trigonal Ba2Ni3 [#164] / PET-OMat-S (machine-learned potential) / elastic constant C11 89.36 GPa / elastic constant C12 29.45 GPa / elastic constant C13 0.01 GPa / elastic constant C33 -0.36 GPa / elastic constant C44 -0.46 GPa
LiZn2GaS4 [I-42m], at 10 GPa / LDA / cell volume per atom 16.8 Å³/atom
tetragonal IrO2 [#136] / MS-B86bl / cell volume per atom 10.8 Å³/atom; vs experiment: volume 10.68 Å³/atom (diffraction)
orthorhombic Cd2ZnS2Te [#44] / HSE06 / lattice parameter a 4.185 angstrom / length of lattice vector b 4.249 angstrom / cell length c 17.91 angstrom / mass density 5.027 g/cm3 / mean nearest-neighbor separation 2.526 angstrom / average bond length from S to its 4 closest atoms 2.527 angstrom
orthorhombic TlGaSe2 [#31] / CAM-B3LYP / calculated energy gap 2.89 eV; vs experiment: TlGaSe2 (monoclinic, C2/c): band gap 1.95 eV (indirect)
tetragonal Ti2PdIn [#123] / WC / calculated energy gap 0.00 eV
Mg3Zn4S5Se2 [R3m] / r2SCAN / hole effective mass m_h* harmonically averaged over directions 0.719 m0
tetragonal Y10CuAu [#139] / PBEsol / min. optical phonon freq. at Γ (imag. as negative) 44.41 1/cm
RuCo2NiSi8 [P4/mmm] / HSE06 (remark: doubtful) / electronic density of states near the Fermi level (within about 0.4 eV) 0.240 states/eV per atom
SnPtS3Se [Cm], +1% uniaxial strain along [001] / HSE06+D3(BJ) (remark: without LO-TO splitting) / ω_max(Γ) 347 1/cm
monoclinic SO3 [#14], (010)-plane biaxial strain: +2% / r²SCAN+D3(BJ) / longest O–neighbour distance in the first coordination sphere 1.631 angstrom / strain perpendicular to the (010) plane -0.240 %
CdHgZn2S4 [Amm2] / r2SCAN / effective mass of electrons 0.14 m0
monoclinic PbBr3 [#12], +3.38% shear, axes [100] and [010] / evGW0@PBEsol / calculated energy gap 3.44 eV
Rb2ScInI2Br4 [P-1] / PBEsol / cell volume per atom 37.8 Å³/atom
Bi3S3O2 [I4/mmm], +2.4% biaxial strain in the (001) plane / rVV10 / min. optical phonon freq. at Γ (imag. as negative) -50.80 1/cm
monoclinic Mg2AgZnHg2 [#12] / PET-MAD-S 1.6 (machine-learned potential) / modulus of rigidity (Hill average) 16.44 GPa / Young's modulus E in the Hill approximation 45.51 GPa / maximum phonon frequency at Γ (simulation cell) 231.2 1/cm / Poisson's ratio (Hill) 0.384 / polycrystalline P-wave velocity 3.168 km/s / aggregate shear-wave velocity V_S 1.373 km/s
hexagonal SrTe [#194], -2.4% [11-20] uniaxial strain / HSE06 / calculated energy gap 2.50 eV; vs experiment: unstrained SrTe (Fm-3m): smallest direct gap 3.6 eV (optical spectroscopy)
Cu2CdSnS2Te2 [Fmm2], at 2 GPa / HSE12s / calculated energy gap 0.69 eV
WC-type ZrS / LDA / cell volume per atom 17.0 Å³/atom; vs experiment: ZrS (P4/nmm): volume 19.88 Å³/atom (diffraction)
tetragonal GeSi3O8 [#81] / SevenNet-l3i5+D3(BJ) (machine-learned potential) / cell volume per atom 14.9 Å³/atom
Pb5SeTe4 [R3m] / r2SCAN / effective mass of electrons 0.36 m0
orthorhombic Cu2HgSnS2Te2 [#42] / r2SCAN / cell volume per atom 25.6 Å³/atom
cubic ScZrMn4 [#216] / HSE06 / magnetic moment 2.18 Bohr magnetons per atom
tetragonal CsKH2Br4 [#97] / HSE06 / cell volume per atom 33.0 Å³/atom